[DFT-r2SCAN] Mo2AlN [P63/mmc]: formation energy = -0.28 eV per atom
[DFT-PBEsol] CdAs2 [I4122], under biaxial strain of -2.4% in the (001) plane, other dimensions fixed: mean distance to the nearest neighbour = 2.515 Å, shortest distance from As to its first shell of neighbours = 2.448 Å, longest distance from As to its first shell of neighbours = 2.649 Å
[DFT-PBEsol] delafossite AgInO2 [R-3m]: lowest optical phonon at the zone centre (negative if imaginary) = 84.17 cm⁻¹, mean lattice thermal conductivity at 300 K = 18.99 W/(m K), lattice thermal conductivity across the c axis at 300 K = 16.47 W/(m K), lattice thermal conductivity along the c axis at 300 K = 24.02 W/(m K), mean lattice thermal conductivity at 300 K with a single isotope of each element = 19.07 W/(m K)
[DFT-PBEsol] TiTaCN [P3m1]: phonon-limited resistivity at 300 K = 22.6 μΩ cm
[PET-MAD-S 1.6 (machine-learned potential)] MgGeO3 [R-3c]: shear modulus (Hill average) = 66.45 GPa, Young's modulus (Hill average) = 165.9 GPa, elastic constant C11 = 260.8 GPa, elastic constant C12 = 96.88 GPa, elastic constant C13 = 46.77 GPa, elastic constant C33 = 146.0 GPa
[DFT-PBEsol] GaAl2N3 [I-4m2] (remark: without LO-TO splitting): highest zone-center phonon = 766 cm⁻¹
[DFT-r2SCAN] Ti3AlB [Pm-3m]: formation energy = -0.45 eV per atom
[PET-OMAD-S (machine-learned potential)] D019 Ti3Al, 3 GPa: shear modulus (Hill average) = 44.29 GPa, Young's modulus (Hill average) = 118.0 GPa, elastic constant C11 = 168.6 GPa, elastic constant C12 = 110.6 GPa, elastic constant C13 = 74.21 GPa, elastic constant C33 = 203.0 GPa; vs experimental value: Ti3Al (P63/mmc) at ambient pressure: shear modulus 59 GPa, Young's modulus 145 GPa (polycrystal, 298 K, stoichiometric binary), C11 176.2 GPa, C12 89 GPa (single crystal, rectangular parallelepiped resonance), C13 62.6 GPa (single crystal, rectangular parallelepiped resonance), C33 218.7 GPa
[DFT-PBEsol] KPbAs [P63/mmc]: calculated band gap = 0.00 eV
[DFT-PBE] B2 MgRh: volume = 15.3 Å³ per atom; vs experimental value: volume 14.88 Å³/atom (diffraction)
[DFT-HSE06] B1 PbTe, 1 GPa: calculated band gap = 1.04 eV; vs experimental value: PbTe (rock-salt, Fm-3m) at ambient pressure: band gap 0.3 eV
[DFT-PBEsol] BaSn [Cmcm]: density = 5.580 g/cm³, mean distance to the nearest neighbour = 3.272 Å, lattice constant a = 5.265 Å, lattice constant b = 12.49 Å, lattice constant c = 4.633 Å, mean distance from the Sn site to its 2 nearest neighbours = 2.951 Å; vs experimental value: a = 5.31, b = 12.485, c = 4.65 Å (on the paper's own axes)